{"compound": "ordered CaZr0.5Ti0.5O3", "space_group": "No. 87", "system": "on the lattice of Sr2ZrTiO6", "method": "WC", "calculated band gap [eV]": 2.66}
{"compound": "tungsten gallium sulfide W4GaS8", "space_group": "No. 216", "method": "r²SCAN+rVV10", "calculated band gap [eV]": 0.00}
{"compound": "Zr3Ge3N8", "space_group": "No. 44", "system": "+1% uniaxial strain along [001]", "method": "HSE06@PBE", "calculated band gap [eV]": 1.74}
{"compound": "elpasolite Cs2LiLaCl6", "system": "at 1.5 GPa", "method": "r²SCAN+SOC", "calculated band gap [eV]": 5.21}
{"compound": "yttrium hafnium titanium oxide Y2HfTiO7", "space_group": "No. 8", "system": "-1% biaxial strain in the (010) plane", "method": "HSE03", "calculated band gap [eV]": 5.64}
{"compound": "LuRuB", "space_group": "P-62m", "method": "AM05", "calculated band gap [eV]": 0.00}
{"compound": "zinc-blende AlAs", "space_group": "F-43m", "system": "at 2 GPa", "method": "GLLB-SC", "calculated band gap [eV]": 2.52, "measured": "AlAs (zincblende, F-43m) at ambient pressure: band gap = 2.15 eV (298 K)"}
{"compound": "scandium iridium silicide ScIrSi3", "space_group": "No. 107", "system": "+3% uniaxial strain along [110]", "method": "DFT-PBE", "calculated band gap [eV]": 0.00}
{"compound": "magnesium zinc oxide MgZn5O6", "space_group": "No. 156", "system": "+1% biaxial strain in the (0001) plane", "method": "PBE0@PBE", "calculated band gap [eV]": 3.42}
{"compound": "In2GaP2Sb", "space_group": "P3m1", "system": "+4.5% shear strain between [0001] and [11-20]", "method": "DFT-HSE06", "remark": "doubtful: the step to a band edge, which was taken from another method's bands, may not hold here", "calculated band gap [eV]": 0.00}
{"compound": "Ni-Cu-Sn compound Ni2CuSn", "space_group": "No. 216", "system": "at 1.5 GPa", "method": "DFT (LDA)", "calculated band gap [eV]": 0.00}
{"compound": "ordered NiSi0.25Ge0.75", "space_group": "No. 6", "method": "DFT-PBEsol", "calculated band gap [eV]": 0.00}
{"compound": "CsCl-type CsI", "space_group": "Pm-3m", "method": "GW (G0W0 from LDA)", "calculated band gap [eV]": 5.48, "measured": "band gap = 6.4 eV"}
{"compound": "ordered KTa0.5Nb0.5O3", "space_group": "No. 160", "method": "HSE06@PBE", "calculated band gap [eV]": 3.85, "measured": "KTa0.5Nb0.5O3 (alloy): band gap = 3.6 eV"}
{"compound": "SnPb2SiGe4", "space_group": "Amm2", "system": "-1.5% biaxial strain in the (010) plane", "method": "LAK", "calculated band gap [eV]": 0.00}
{"compound": "tungsten nitride WN2", "space_group": "No. 187", "method": "DFT-HSE06", "calculated band gap [eV]": 1.70}
{"compound": "Cs2RbInF6", "space_group": "Fm-3m", "method": "HSE06@PBE", "calculated band gap [eV]": 7.35}
{"compound": "rutile MgF2", "space_group": "No. 136", "system": "+1% biaxial strain in the (001) plane", "method": "DFT-PBEsol", "calculated band gap [eV]": 6.66, "measured": "unstrained MgF2 (P42/mnm): optical gap = 11.8 eV (single crystal)"}
{"compound": "ordered W0.5Mo0.5O3", "space_group": "No. 11", "method": "PBE0@PBE", "calculated band gap [eV]": 3.28}
{"compound": "magnesium titanium oxide Mg2TiO4", "space_group": "No. 164", "method": "PBE0", "calculated band gap [eV]": 6.82}
{"compound": "GeHfO4", "space_group": "No. 186", "system": "P3m1 order with 100% unlike pairs", "method": "r²SCAN+rVV10", "calculated band gap [eV]": 5.06}
{"compound": "gallium bismuth aluminum oxide GaBi3Al4O12", "space_group": "No. 146", "method": "HSE06@PBE", "calculated band gap [eV]": 3.82}
{"compound": "ScCrFeCoO6", "space_group": "No. 146", "system": "+1.5% shear strain between [1-100] and [0001]", "method": "DFT-HSE06", "remark": "doubtful: the k-points may have missed a band edge, or a crossing of bands", "calculated band gap [eV]": 3.07}
{"compound": "TeSe5", "space_group": "No. 1", "system": "-3% uniaxial strain along [001], other dimensions held", "method": "GW (G0W0 from PBE)", "calculated band gap [eV]": 0.70}
{"compound": "orthorhombic CsPbBr3", "system": "-1% uniaxial strain along [100]", "method": "r²SCAN+rVV10", "calculated band gap [eV]": 3.22}
{"compound": "vanadium manganese aluminum carbide VMnAlC", "space_group": "No. 187", "method": "DFT-r2SCAN", "calculated band gap [eV]": 0.00}
{"compound": "theta-CuGa2", "space_group": "P4/mmm", "system": "+1.5% uniaxial strain along [110], other dimensions held", "method": "DFT (LDA)", "calculated band gap [eV]": 0.00}
{"compound": "cubic BaZrO3", "space_group": "Pm-3m", "system": "+1.6% uniaxial strain along [111], other dimensions held", "method": "GW (G0W0 from PBE)", "calculated band gap [eV]": 4.56, "measured": "unstrained BaZrO3 (cubic perovskite, Pm-3m): band gap = 5.3 eV"}
{"compound": "α-GeS", "method": "HSE06@PBE", "calculated band gap [eV]": 1.64, "measured": "band gap = 1.69 eV (orthorhombic layered, 80 K, optical absorption)"}
{"compound": "zinc tantalum oxide ZnTa2O6", "space_group": "No. 12", "method": "GW (G0W0 from PBEsol)", "calculated band gap [eV]": 5.68, "measured": "ZnTa2O6 (Pbcn): band gap = 4.36 eV"}
{"compound": "cesium barium bromide Cs4BaBr6", "space_group": "No. 167", "system": "+1.2% uniaxial strain along [11-20]", "method": "HSE06@PBE", "calculated band gap [eV]": 5.36}
{"compound": "chalcopyrite CuInSe2", "method": "HSEsol", "calculated band gap [eV]": 0.52, "measured": "band gap = 1.01 eV (chalcopyrite, quoted experimental gap-composition relation)"}